First-principles data

Compound, Space group, Functional, Volume [A^3/atom], measured
FeSi2, Fm-3m, r²SCAN, 12.9, FeSi2 (P4/mmm): volume = 12.88 Å³/atom (diffraction)